BaAgBi [P63/mmc], at 1 GPa; optB88-vdW; atomic volume 33.4 A^3/atom; vs experimental value: BaAgBi (P63/mmc) at ambient pressure: volume = 32.17 Å³/atom (293 K, diffraction)
orthorhombic ordered PbS0.25Se0.25Te0.5 [Pmm2, No. 25]; DFT-PBE; atomic volume 32.0 A^3/atom
orthorhombic ordered AlP0.25As0.75 [Pmm2, No. 25], +3% (001) biaxial strain; PET-MAD-S 1.6 (machine-learned potential); atomic volume 23.0 A^3/atom
siderite (FeCO3) [R-3c]; MACE-MPA-0 (machine-learned potential); atomic volume 10.1 A^3/atom; vs experimental value: volume = 9.75 Å³/atom (diffraction)
GaAlSb2 [P3m1]; PET-OMat-S (machine-learned potential); atomic volume 30.2 A^3/atom
Ti4Pt3NiSi8 [Pm]; DFT-PBE; atomic volume 15.4 A^3/atom
orthorhombic In5GaPBi5 [Pmm2, No. 25]; PBE+D3(BJ); atomic volume 27.7 A^3/atom
zincblende zinc sulfide [F-43m, No. 216], under uniaxial strain of -1% in the [111] direction; PET-MAD-S 1.6 (machine-learned potential); atomic volume 19.5 A^3/atom; vs experimental value: unstrained ZnS (F-43m): volume = 19.78 Å³/atom (diffraction)
low quartz (silica), -1% (0001) biaxial strain; non-SCC DFTB (tight binding); atomic volume 12.1 A^3/atom; vs experimental value: unstrained SiO2 (P3221): volume = 12.56 Å³/atom (298 K, diffraction)
trigonal MgB2Cl8 [P-3m1, No. 164]; PBE+D3(BJ); atomic volume 24.7 A^3/atom
monoclinic ordered Ge0.25Si0.75O2 [C2, No. 5], under uniaxial strain of -1.6% in the [100] direction; PET-OMat-S+D3(BJ) (machine-learned potential); atomic volume 13.8 A^3/atom
rhombohedral HfTi6C7 [R-3m, No. 166], -1.5% (0001) biaxial strain; PET-OMat-S (machine-learned potential); atomic volume 10.3 A^3/atom
ZnInPS [R3m]; DFT-PBEsol; atomic volume 22.6 A^3/atom
Al5InN6 [P2/m]; DFT-PBEsol; atomic volume 9.0 A^3/atom
rhombohedral ordered Mg0.5Zn0.5GeO3 [R3, No. 146], under uniaxial strain of +1.2% in the [11-20] direction; rigid-ion Morse (force field); atomic volume 9.9 A^3/atom
tetragonal SrPbTi2O6 [P4/mmm, No. 123], -2.4% (001) biaxial strain; PET-OMAD-S (machine-learned potential); atomic volume 11.5 A^3/atom
monoclinic InGaAlSb3 [Cm, No. 8]; DFT-PBEsol; atomic volume 30.7 A^3/atom
rocksalt scandium bismuthide, under uniaxial strain of +1% in the [111] direction; DFT-r2SCAN; atomic volume 27.3 A^3/atom
ScInN2 [P4/mmm], -2% uniaxial strain along [110]; DFT-PBEsol; atomic volume 11.8 A^3/atom
monoclinic potassium hexafluorohafnate (K2HfF6) [C2/c, No. 15]; DFT-PBEsol; atomic volume 14.1 A^3/atom
trigonal ordered TaW1.5Mo0.5N3 [P3m1, No. 156], +1% (11-20) biaxial strain; PET-OMat-S (machine-learned potential); atomic volume 12.4 A^3/atom
hexagonal Hf2MoNbN4 [P-6m2, No. 187]; PET-MAD-S 1.6 (machine-learned potential); atomic volume 10.8 A^3/atom
orthorhombic ordered Ge0.5Si2Sn0.5C2 [Imm2, No. 44], -1% (001) biaxial strain; DFT-PBE; atomic volume 12.9 A^3/atom
KI [Fm-3m]; DFT-r2SCAN; atomic volume 44.6 A^3/atom; vs experimental value: volume = 44.09 Å³/atom (diffraction)